Simulation summary

We ran PET-OMat-S (machine-learned potential) on In5GaN6 (space group P3m1, #156) ((0001)-plane biaxial strain: +3%) and found that its energy relative to the unstrained cell is 19.59 meV/atom and its mean in-plane stress, positive in tension is 6.446 GPa.
When MoSeTe (space group P-6m2) (P-6m2 order with 0% unlike pairs) is calculated with PET-OMat-S+D3(BJ) (machine-learned potential), the volume is 21.8 Å³ per atom.
We ran EAM (force field) on Fe5Pt3 (space group Im-3m, #229) (remark: without LO-TO splitting) and found that its highest zone-center phonon is 304 cm⁻¹.
We ran PET-OMat-S (machine-learned potential) on Al3Ga2PAs4 (space group R3m, #160) and found that its elastic constant C44 is 36.00 GPa, its Poisson's ratio (Hill average) is 0.246, its Vickers hardness (empirical estimate) is 6.158 GPa, its longitudinal speed of sound in a polycrystal is 5.524 km/s, its transverse speed of sound in a polycrystal is 3.206 km/s and its elastic Debye temperature is 372.1 K.
We ran revTPSS on LaSi2 (space group P4_132, #213) and found that its volume is 21.7 Å³ per atom.
When NaCl-type BaSe (at a pressure of 0.5 GPa) is calculated with PET-MAD-S 1.6+D3(BJ) (machine-learned potential), the volume is 35.5 Å³ per atom. In experiments on BaSe (Fm-3m) at ambient pressure, the volume is 35.94 Å³/atom (diffraction).
When Bi3SbTe6 (space group R3m, #160) ((0001) plane strained biaxially by -2.4%, remaining dimensions unchanged) is calculated with r2SCAN+D4, the calculated smallest direct gap is 0.299 eV.
When Pt3NiGe2Si2 (space group Pm) is calculated with PET-OMat-S (machine-learned potential), the lowest optical phonon at the zone centre (negative if imaginary) is 49.92 cm⁻¹.